Computed values

crystal; space group; system; lab value; theory; remark; result
Ag2AlCu2InZr2; P-4m2; -; -; r2SCAN+SOC; -; volume 17.2 Å³ per atom
zinc-blende indium mononitride; -; -; band gap 0.61 eV (zincblende, direct); r2SCANh; -; calculated smallest direct gap 0.480 eV
NiP (nickel monophosphide); Cmcm; -; -; r²SCAN; -; "density of states within about 0.2 eV of the Fermi level 0.393 states/eV per atom; mean Fermi velocity 6.640 10⁵ m/s"
anti-NiAs-type niobium(III) nitride; -; -0.5% biaxial strain in the (11-20) plane; -; PET-OMat-S (machine-learned potential); -; "energy relative to the unstrained cell 1.114 meV/atom; mean in-plane stress, positive in tension -3.198 GPa"
As2B2BaO7; R32; -; -; PBEsol; -; static permittivity 11.0
CuNiPdSi; I-4m2; -; -; HSE06; -; calculated band gap 0.00 eV
PPtSc; F-43m; -; -; PBEsol; doubtful: the gap is so narrow that the bands may be inverted; mean electron mass 0.06 electron masses
BaInLiSb2; I-4m2; -; -; MACE-MPA-0 (machine-learned potential); -; bulk modulus 27 GPa
Ba3MgO; Pm-3m; -; -; HSE06; without LO-TO splitting; top optical phonon 138 cm⁻¹
Mg4TeSe3; P63mc; -; -; PBEsol; -; energy of formation -1.11 eV per atom
HfPt4; I4/m; -; -; SevenNet-l3i5 (machine-learned potential); without LO-TO splitting; top optical phonon 153 cm⁻¹
Mg2Si; Fm-3m; -; volume 21.34 Å³/atom (diffraction); PET-OMat-S (machine-learned potential); -; volume 21.5 Å³ per atom
Cu5SbY; P4/mmm; -; -; v2-sregTM; -; density of states within about 0.2 eV of the Fermi level 0.509 states/eV per atom
Cl6Cs2SnZn; Fm-3m; -; -; r²SCAN; -; energy of formation -1.68 eV per atom
Pd2Si (dipalladium silicide); P-62m; -; -; optB86b-vdW; -; density of states within about 0.2 eV of the Fermi level 0.205 states/eV per atom
scheelite calcium wolframate; -; +1.12% shear strain between [110] and [001]; -; HSE06; -; "calculated smallest direct gap 5.828 eV; energy relative to the unstrained cell 0.158 meV/atom; shear stress 0.343 GPa"